DFT results

According to HSE06, NaScTe2 (space group R-3m) has a calculated smallest direct gap of 2.174 eV. According to PBEsol, MgCdSSe (space group R3m) (-2.25% biaxial strain in the (0001) plane, other dimensions held) has an energy difference ΔE with respect to the unstrained lattice of 11.03 meV atom⁻¹ and a ⟨σ_∥⟩ (tension positive) of -3.062 GPa. At the PET-OMAD-S (machine-learned potential) level, Ba3SrPd4Ag2 (space group C2) shows a speed of sound (shear waves, polycrystal) of 1.649 km/s and a Debye temperature from elastic constants of 188.0 K. At the PBEsol level, B-type scandium oxide (space group C2/m) ([001] axis strained uniaxially by +1.5%) shows an average volume per atom of 11.0 Å³ per atom. Experiment gives unstrained Sc2O3 (Ia-3) a volume of 11.96 Å³/atom (diffraction). At the HSE06 level, Zr5TaAu2 (space group P-4m2) shows a bulk elastic modulus of 138 GPa. According to AM05, SrCa3Sb8 (space group Cm) (remark: doubtful: it includes the strain energy of another functional's geometry) has a SrSb2–CaSb2 mixing energy (P21/m endmembers as reference) of 7.632 meV atom⁻¹. According to r2SCAN, Na2ScSbS4 (space group P2/m) has an E_form of -1.40 eV atom⁻¹. According to PBEsol, HfWPt4 (space group Pmmm) has a lowest zone-center optical phonon frequency (negative if imaginary) of 75.63 cm-1. According to PBEsol, HfPdCuIn (space group F-43m) has an elastic modulus C44 of 80.01 GPa, a Poisson's ratio (Hill) of 0.370, a longitudinal wave velocity of the polycrystalline aggregate of 4.242 km/s, a speed of sound (shear waves, polycrystal) of 1.927 km/s and a Debye temperature from elastic constants of 254.1 K. At the LC-ωPBE level, CaHgCl2 (space group R-3m) ([0001], [11-20] shear strain component = +1.12%) shows a calculated smallest direct gap of 8.164 eV. According to LDA, Mg4SeTe3 (space group I-42m) ((001)-plane biaxial strain: -1.6%) has a calculated smallest direct gap of 2.217 eV. At the HSE06+D3(BJ) level, TeSe2 (space group R-3m) (remark: doubtful: it includes the strain energy of another functional's geometry) shows a relative energy vs. the C2 polymorph of 57.28 meV atom⁻¹. At the PBEsol level, TiRh2Al3 (space group P4/mmm) (-0.75% biaxial strain in the (001) plane) shows a lowest zone-center optical phonon frequency (negative if imaginary) of 117.1 cm-1. At the SCAN+rVV10 level, PrCoCuB2 (space group F222) shows a density of electronic states g(E) within roughly 0.4 eV on either side of the Fermi level of 0.729 states/eV per atom, a spin polarization ratio near the Fermi energy of 47.53 % and a maximum atom-resolved spin moment of 2.001 μB. According to r2SCAN, SrCd2O3 (space group Immm) (using the SrZn2O3 cell parameters) (remark: without LO-TO splitting) has a top zone-centre optical mode of 794 cm-1. According to r2SCAN, Sc2GeSe (space group R-3m) has an electrical resistivity at 300 K of 25.3 μΩ·cm. According to PET-OMat-S (machine-learned potential), Y2Mn2FeCoGe4 (space group C222) has an E_form of -0.52 eV atom⁻¹. At the r2SCAN level, Hg5S4Se (space group I4/mmm) (using the Pb5S4Se cell parameters) shows a calculated energy gap of 0.00 eV. At the PET-OMat-S (machine-learned potential) level, MgBe2ZnS4 (space group P-42m) shows an elastic modulus C44 of 44.95 GPa, a Γ-point frequency of the computational cell's topmost phonon branch of 546.1 cm-1, a Poisson's ratio (Hill) of 0.285, a longitudinal wave velocity of the polycrystalline aggregate of 6.722 km/s, a speed of sound (shear waves, polycrystal) of 3.683 km/s and a Debye temperature from elastic constants of 467.9 K. At the GW (G0W0 from r2SCAN) level, Ruddlesden-Popper barium orthostannate (space group I4/mmm) shows a calculated energy gap of 4.71 eV. At the HISS level, K2AuBr3Cl (space group Amm2) shows an average volume per atom of 33.5 Å³ per atom. According to LDA, AgInC4N4 (space group P-43m) (under 3 GPa) has a lowest zone-center optical phonon frequency (negative if imaginary) of -74.72 cm-1, a relative permittivity ε_r (electronic contribution, averaged over directions) of 2.539, a long-wavelength index of refraction (isotropic average) of 1.593 and an optical birefringence (extraordinary minus ordinary) of 0.000. According to PBEsol, ZnN6 (space group C2) has an average volume per atom of 14.1 Å³ per atom. At the r2SCAN level, rhombohedral lanthanum gallate ([1-100] axis strained uniaxially by +3.6%) (remark: without LO-TO splitting) shows a top zone-centre optical mode of 698 cm-1. According to r2SCAN, RbIrSe2 (space group R-3m) has an average volume per atom of 24.2 Å³ per atom. According to rMGGAC, sodium gallate (space group R-3m) has a median optical transition energy E_med of 8.767 eV. At the PBEsol level, SrHgO2 (space group P63/mmc) (on the lattice of CaHgO2) shows a low-frequency dielectric constant of 6.9. At the HSE06 level, TaSi (space group Pnma) (-0.5% uniaxial strain along [001]) shows a density of electronic states g(E) within roughly 0.2 eV on either side of the Fermi level of 0.406 states/eV per atom, an energy difference ΔE with respect to the unstrained lattice of 0.446 meV atom⁻¹ and a σ_uniaxial (tensile > 0) of -1.849 GPa. At the LDA level, ScSbSe (space group P4/nmm) shows an elastic modulus C33 of 125.7 GPa, an elastic modulus C44 of 27.32 GPa, a Poisson's ratio (Hill) of 0.234, a longitudinal wave velocity of the polycrystalline aggregate of 4.578 km/s, a speed of sound (shear waves, polycrystal) of 2.699 km/s and a Debye temperature from elastic constants of 314.3 K. At the HISS level, MgSc3Co2 (space group P4/mmm) shows an average volume per atom of 19.1 Å³ per atom. At the PBEsol level, magnesium hexafluorostannate (space group P312) shows a calculated smallest direct gap of 5.149 eV. According to PET-OMat-S (machine-learned potential), LaIrC2 (space group Cmcm) has an arithmetic mean of the Voigt and Reuss shear moduli of 74.64 GPa, an E_VRH of 193.4 GPa, a Poisson's ratio (Hill) of 0.295, a longitudinal wave velocity of the polycrystalline aggregate of 5.051 km/s, a speed of sound (shear waves, polycrystal) of 2.722 km/s and a Debye temperature from elastic constants of 369.8 K.